Simulation summary

At the r2SCAN level, Gd2AuGe (Amm2, No. 38) shows a modulus of elasticity in shear of 40 GPa and a modulus of elasticity in tension of 103 GPa.

According to r2SCAN, PbZnF4 (I41/a, No. 88) has a theoretical density of 6.46 g/cm3, an energy above the lowest-energy combination of other phases of 30 meV atom⁻¹ and a cohesive energy of 3.85 eV/atom.

At the r2SCAN+rVV10 level, Rb2LiGdCl6 (Fm-3m) (remark: the magnetic order is undecided) shows a net spin moment of 0.70 μB per atom.

At the r2SCAN+rVV10 level, NiCl3 (P-1) shows a V/N of 20.7 Å3/atom.

At the PBE level, CuAuF5 (C2/c) shows a maximum on-site magnetic moment of 0.61 μB, a spontaneous magnetization of 0.00 T and an E(lowest non-FM order) − E(FM) of -62 meV per magnetic atom.

According to r2SCAN, LaCuAu2Si (I4mm, No. 107) has a theoretical density of 10.59 g/cm3, a cohesive energy of 4.44 eV/atom and a density of states at the Fermi level of 0.527 per eV per atom.

According to r2SCAN+rVV10, W3Mo2Se6Cl6 (P31m) has a V/N of 22.1 Å3/atom.

According to r2SCAN, Ta2ReNi2 (I4/mmm, No. 139) has a net spin moment of 0.00 μB per atom.

At the r2SCAN+rVV10 level, LiVN2 (Fdd2, No. 43) shows a V/N of 8.8 Å3/atom.

At the PBE level, WSi2N4 (P63/mmc, No. 194) shows a theoretical minimum direct band gap of 2.35 eV.

According to r2SCAN, Ca2MgIr3 (P63/mmc, No. 194) (remark: the magnetic order is undecided) has a maximum on-site magnetic moment of 0.17 μB, a spontaneous magnetization of 0.05 T, a Fermi-level spin polarization magnitude of 44 % and an E(lowest non-FM order) − E(FM) of 1.2 meV per magnetic atom.

According to r2SCAN+rVV10, Co2RhCl6 (Pnnm, No. 58) has a formation enthalpy of -0.91 eV/atom.

According to r2SCAN+rVV10, Al2Te5 (I4/m, No. 87) has a theoretical density of 5.16 g/cm3, an energy above the lowest-energy combination of other phases of -9 meV atom⁻¹ and a cohesive energy of 3.24 eV/atom.

According to r2SCAN, U3CS (P3m1, No. 156) (remark: the magnetic order is undecided) has a maximum on-site magnetic moment of 1.90 μB, a spontaneous magnetization of 0.00 T, a Fermi-level spin polarization magnitude of 0.0 % and an E(lowest non-FM order) − E(FM) of -1.5 meV per magnetic atom.

According to a learned potential, which relaxed it where DFT didn't, potassium tetrahydroaluminate (C2/c, No. 15) has a V (MLIP-relaxed) of 14.28 Å3/atom, a MLIP formation energy of the MLIP-relaxed structure of -0.258 eV/atom and an energy above hull after MLIP-only relaxation of 7 meV atom⁻¹.

According to r2SCAN, orthorhombic lutetium(III) fluoride (spin-restricted) has a modulus of elasticity in shear of 44.6 GPa and a modulus of elasticity in tension of 113 GPa.

At the r2SCAN level, YbLuBeSi2 (Cmmm) shows a V/N of 18.3 Å3/atom.

At the PBE+U linear response, Monte Carlo level, CuFeF6 (R-3, No. 148) (transition: Curie) shows a T_C (linear response) of 557 K.

At the r2SCAN level, Co2Mn2O3S (C2) shows a V/N of 13.5 Å3/atom.

At the HSE06 level, Na9Sm6NbO16 (P2, No. 3) shows a formation enthalpy of -2.61 eV/atom.

At the r2SCAN+rVV10 level, CsHgBO3 (P-6, No. 174) shows a V/N of 19.2 Å3/atom.

At the LDA level, half-Heusler yttrium platinum antimonide (compare: elements) shows a LDA equilibrium volume of 22.67 Å3/atom and an energy of formation ΔE_f (DFT-LDA) of -1.263 eV/atom. As measured, it has a volume of 23.05 Å³/atom (diffraction).

According to r2SCAN+U, Sr4Fe3ZrO12 (R-3) has a theoretical density of 5.49 g/cm3 and an energy above the lowest-energy combination of other phases of 26 meV atom⁻¹.

According to the learned potential PET-MAD, at its own relaxed structure and not DFT's, K3CuF5 (C2/c, No. 15) has a MLIP-relaxed volume of 16.95 Å3/atom, a MLIP formation energy (MLIP-relaxed structures) of -2.542 eV/atom and a MLIP energy above competing phases (MLIP-relaxed structures) of 79 meV atom⁻¹.